half-Heusler TiRhSb (F-43m) | r2SCAN meta-GGA | mean on site force constant (Ti) 152 N/m | mean on site force constant (Rh) 199 N/m | mean on site force constant (Sb) 199 N/m
sodium calcium pyrophosphate (Na$_2$CaP$_2$O$_7$) (P-1), electron transport | r²SCAN with spin–orbit coupling | Seebeck coefficient at 300 K (doping 1e+18 per cm³) -412 μV/K | Seebeck coefficient at 300 K (doping 1e+19 per cm³) -221 μV/K | Seebeck coefficient at 300 K (doping 1e+20 per cm³) -72 μV/K
η-Al$_2$NiTi$_3$N | r2SCAN meta-GGA | highest phonon energy 68 meV
CoSbS$_3$ (Pnma), at 300 K | r2SCAN meta-GGA | lattice thermal conductivity (a) 1.6 W/(m K) | lattice thermal conductivity (b) 8.1 W/(m K) | lattice thermal conductivity (c) 1.4 W/(m K)
Ga$_2$CaAs$_2$ (R-3m), electron transport | HSE06 with spin–orbit coupling | highest power factor over relaxation time (with a coefficient of at least 100 microvolt per K, 300 K) 7.0 ×10¹⁰ W/(m K² s) | highest power factor over relaxation time (with a coefficient of at least 100 microvolt per K, 600 K) 46 ×10¹⁰ W/(m K² s)
NH$_4$Gd(C$_2$O$_4$)$_2$·H$_2$O (P2/c) | r²SCAN+rVV10 | rms displacement along one axis at 0 K (N) 0.085 Å | rms displacement along one axis at 0 K (H) 0.150 Å | rms displacement along one axis at 0 K (Gd) 0.034 Å | rms displacement along one axis at 0 K (C) 0.057 Å | rms displacement along one axis at 0 K (O) 0.069 Å
β-zinc orthoarsenite, at 600 K | r2SCAN meta-GGA | lattice thermal conductivity 1.0 W/(m K) | isotopically pure lattice thermal conductivity 1.0 W/(m K) | lattice thermal conductivity in 100 nm grains 0.93 W/(m K) | lattice thermal diffusivity 0.40 mm²/s | isochoric heat capacity 2.50 MJ/(m³ K) | heat capacity weighted anharmonic linewidth percent of frequency 7.4
AlBiAsO$_6$ (P-31c), hole transport | r²SCAN with spin–orbit coupling (remark: The undoped crystal's own electrons and holes change the coefficient by 10 μV/K or more up to 10²¹ per cm³ at 300 K, up to 10²¹ at 600 K and up to 10²¹ at 900 K, and the second set's often at heavier doping and lower temperature too. Those values hang on the overlap, and on giving electrons and holes the same relaxation time. r2SCAN can close a real gap. HSE06 gives these bands no gap) | Seebeck coefficient at 900 K (doping 1e+18 per cm³) 12 μV/K | Seebeck coefficient at 900 K (doping 1e+19 per cm³) 12 μV/K | Seebeck coefficient at 900 K (doping 1e+20 per cm³) 13 μV/K | Seebeck coefficient at 900 K (doping 1e+21 per cm³) 16 μV/K
MgCdZn2S4 (I-42m), electrons | HSE06 with spin–orbit coupling | Seebeck coefficient at 600 K (doping 1e+18 per cm³) -388 μV/K | Seebeck coefficient at 600 K (doping 1e+19 per cm³) -200 μV/K | Seebeck coefficient at 600 K (doping 1e+20 per cm³) -64 μV/K
Ca(OH)2 (C2/c) | r2SCAN meta-GGA | rms displacement along one axis at 298 K (Ca) 0.094 Å | rms displacement along one axis at 298 K (O) 0.107 Å | rms displacement along one axis at 298 K (H) 0.189 Å
Ba$_2$NCl (R-3m) | r²SCAN with spin–orbit coupling (remark: The undoped crystal's own electrons and holes change the coefficient by 10 μV/K or more up to 10¹⁸ per cm³ at 900 K, and the second set's often at heavier doping and lower temperature too. Those values hang on the gap, and on giving electrons and holes the same relaxation time. r2SCAN usually makes a gap too narrow. HSE06 gives these bands a gap of 1.88 eV) | undoped Seebeck coefficient with scattering by density of states (600 K) -1017 μV/K | undoped Seebeck coefficient with scattering by density of states (900 K) -703 μV/K
Co$_6$Ge$_2$Si (Amm2) | GGA-PBEsol | resistivity at 300 K (a) 81 μΩ cm | resistivity at 300 K (b) 180 μΩ cm | resistivity at 300 K (c) 160 μΩ cm
AgCuAl2Se4 (I-42m) | r2SCAN meta-GGA | mean phonon frequency (Ag) 80 cm-1 | mean phonon frequency (Cu) 113 cm-1 | mean phonon frequency (Al) 298 cm-1 | mean phonon frequency (Se) 156 cm-1
K2NaTlF6 (Fm-3m), holes | HSE06 with spin–orbit coupling (remark: The holes are so heavy that they may hop rather than move in bands, which the calculation assumes) | Seebeck coefficient at 600 K (doping 1e+18 per cm³) 911 μV/K | Seebeck coefficient at 600 K (doping 1e+19 per cm³) 713 μV/K | Seebeck coefficient at 600 K (doping 1e+20 per cm³) 514 μV/K | Seebeck coefficient at 600 K (doping 1e+21 per cm³) 315 μV/K
ordered inverse spinel zinc orthotitanate | r2SCAN meta-GGA | mean linear thermal expansion (100 K) 3.5 ppm/K | mean linear thermal expansion (200 K) 6.9 ppm/K | mean linear thermal expansion (300 K) 8.6 ppm/K | mean linear thermal expansion (400 K) 9.4 ppm/K | mean linear thermal expansion (500 K) 9.9 ppm/K | mean linear thermal expansion (700 K) 10.3 ppm/K [observed: Zn2TiO4 (alloy, Fd-3m): linear thermal expansion coefficient 11.7 10⁻⁶/K (293 to 1298 K, high-temperature powder XRD)]
Rb3AcNb2O8 (P-3m1) | r2SCAN meta-GGA (remark: has imaginary modes) | most imaginary phonon frequency -48 cm-1 | highest phonon frequency 911 cm-1 | highest longitudinal phonon frequency at gamma 910 cm-1